SiC (Imm2) | revTPSS | DOS within ~0.2 eV of E_F: 0.135 states/eV per atom
Cu2SnMoS6 (R3) | revPBE | DOS within ~0.2 eV of E_F: 0.336 states/eV per atom
titanium niobium vanadium nitride Ti2Nb2VN5 (R3m), under biaxial strain of +0.5% in the (0001) plane | GGA-PBEsol | DOS within ~0.2 eV of E_F: 0.468 states/eV per atom
L21 Co2FeAl | SCAN (remark: doubtful) | DOS within ~0.2 eV of E_F: 0.204 states/eV per atom | spin polarization near E_F: 91.55 %
VGeSi (Fdd2), uniaxial [100] strain of -0.75% | r²SCAN | DOS within ~0.2 eV of E_F: 0.498 states/eV per atom | strain energy E_s: 0.768 meV per atom | σ (uniaxial, tension positive): -2.402 GPa
NiAs-type SnCu, uniaxial [0001] strain of +1% | DFT-LDA | DOS within ~0.2 eV of E_F: 0.325 states/eV per atom | Fermi velocity averaged over the Fermi surface: 11.14 10⁵ m/s | strain energy E_s: 1.028 meV per atom | σ (uniaxial, tension positive): 1.554 GPa
Ta3Ru2 (P4/mmm), at 3 GPa | GGA-PBEsol | DOS within ~0.2 eV of E_F: 0.950 states/eV per atom
TiMoRu3Ir3 intermetallic (P4mm) | GGA-PBEsol | DOS within ~0.2 eV of E_F: 0.807 states/eV per atom
Sn2Mg3As2O2 (I4/mmm) | WC | DOS within ~0.2 eV of E_F: 0.049 states/eV per atom | G_H: 37.54 GPa | E_Hill: 94.84 GPa | elastic modulus C11: 135.9 GPa | elastic modulus C12: 66.77 GPa | elastic modulus C13: 35.40 GPa
nickel zinc gallium antimonide Ni3Zn3GaSb (Amm2), under biaxial strain of -1.2% in the (001) plane | LAK | DOS within ~0.2 eV of E_F: 0.395 states/eV per atom
indium gold aluminum phosphide InAuAl2P4 (Pmm2), uniaxial [010] strain of -2.4% | GGA-PBEsol | DOS within ~0.2 eV of E_F: 0.305 states/eV per atom | strain energy E_s: 1.978 meV per atom | σ (uniaxial, tension positive): -1.508 GPa
Li6CS (P-6m2), under biaxial strain of +3% in the (0001) plane, other dimensions fixed | GGA-PBEsol | DOS within ~0.2 eV of E_F: 0.101 states/eV per atom | strain energy E_s: 7.271 meV per atom | average of the two in-plane principal stresses (tension taken as positive): 3.128 GPa
vanadium tungsten selenide VWSe4 (Cmmm) | GGA-PBE | DOS within ~0.2 eV of E_F: 0.774 states/eV per atom | spin polarization near E_F: 11.67 % | largest local spin magnetic moment μ_spin: 0.457 Bohr magnetons
FeSi-type PtAl, P = 6 GPa | r²SCAN (remark: doubtful) | DOS within ~0.2 eV of E_F: 0.146 states/eV per atom
Au | r²SCAN | DOS within ~0.2 eV of E_F: 0.270 states/eV per atom | Fermi velocity averaged over the Fermi surface: 14.27 10⁵ m/s | G_H: 18.08 GPa | E_Hill: 52.19 GPa | elastic modulus C11: 168.6 GPa | elastic modulus C12: 147.3 GPa [expt.: shear modulus 27 GPa (approximate value), Young's modulus 80 GPa (fcc, 298 K), C11 192.44 GPa (single crystal, 296.5 K), C12 169.7 GPa (single crystal, 0 K)]
TaNb2CN2 (P-6m2), under biaxial strain of +4.5% in the (0001) plane | r²SCAN | DOS within ~0.2 eV of E_F: 0.432 states/eV per atom